First-principles data

formula & space group & system & experimental value & functional & remark & result \\
\hline
AgSb$_3$ & Pm$\bar{3}$m, cubic & same cell size and shape as AgBi$_3$ & - & PBE & - & density of states N(E) averaged over approximately E$_F$ ± 0.2 eV 0.781 states/eV per atom \\
LaMn$_2$NaO$_6$ & P4/mmm, tetragonal & magnetic ordering: ferromagnetic & - & LDA & doubtful & density of states N(E) averaged over approximately E$_F$ ± 0.2 eV 0.240 states/eV per atom; spin polarization near E$_F$ 86.19 % \\
TiSeTe & P-3m1 & +1% biaxial strain in the (0001) plane & - & LDA & - & density of states N(E) averaged over approximately E$_F$ ± 0.2 eV 0.534 states/eV per atom; strain-induced change in total energy 0.713 meV atom⁻¹; average of the two in-plane principal stresses (tension taken as positive) 0.800 GPa \\
IrNi$_3$Si$_4$ & Cc, monoclinic & uniaxial strain ε = +1.6% along [001] & - & r2SCAN & - & d$_{max}$ from Ir to its first coordination shell 2.475 Å; average transverse strain -0.495 % \\
Cd$_2$SSe$_2$Zn & Cm, monoclinic & +1% equibiaxial strain in (100) & - & PBEsol & - & calculated smallest direct gap 0.706 eV \\
ZrTi3Si2Ge2 & Pm & - & - & PET-OMAD-S (machine-learned potential) & without LO-TO splitting & maximum zone-center phonon frequency (no LO-TO splitting) 432 cm-1 \\
molybdenum(IV) telluride & - & 2D sheet & - & r2SCAN & - & electron affinity 3.9 eV \\
MoO$_{12}$W$_3$ & P4, tetragonal & -1% equibiaxial strain in (100) & - & PBEsol & - & atomic volume 13 Å3/atom \\
Pd6InBBi & P-6 & - & - & r2SCAN & - & atomic volume 16 Å3/atom \\
InTe & C2/m & - & - & LDA & without LO-TO splitting & maximum zone-center phonon frequency (no LO-TO splitting) 187 cm-1 \\
In4PO4I & C2/m & +2% uniaxial strain along [100] & - & r2SCAN & - & lattice parameter a 13.20 Å; cell parameter along the b axis 3.686 Å; cell length c 8.264 Å; theoretical density 5.936 g/cm³; average nearest-neighbor distance ⟨d$_{NN}$⟩ 2.267 Å; shortest center-to-vertex distance in the P coordination polyhedron 2.657 Å \\
MgO$_3$Zn$_2$ & P3m1, trigonal & - & MgO3Zn2 (alloy, P63mc): band gap = 3.99 eV (film, optical transmission) & HSE06@PBE & - & calculated E$_{gap}$ 3.0 eV \\
hexagonal zinc monosulfide & - & - & - & r2SCAN & - & lowest zone-center optical phonon frequency (negative if imaginary) 71.65 cm-1 \\
GeS$_3$SeSn & P3m1, trigonal & ε$_{biax}$ = -4.5% in the (0001) plane, all other strains zero & - & PET-MAD-S 1.6+D3(BJ) (machine-learned potential) & - & strain-induced change in total energy 53.18 meV atom⁻¹; average of the two in-plane principal stresses (tension taken as positive) -9.477 GPa \\
CdGe$_2$I$_6$ & P$\bar{3}$m1, trigonal & - & - & LDA & - & calculated E$_{gap}$ 1.7 eV \\
Ge$_2$S$_3$Sn & P4/mmm, tetragonal & - & - & HSE06 & doubtful: the step to a band edge, which was taken from another method's bands, may not hold here & calculated E$_{gap}$ 0.0 eV \\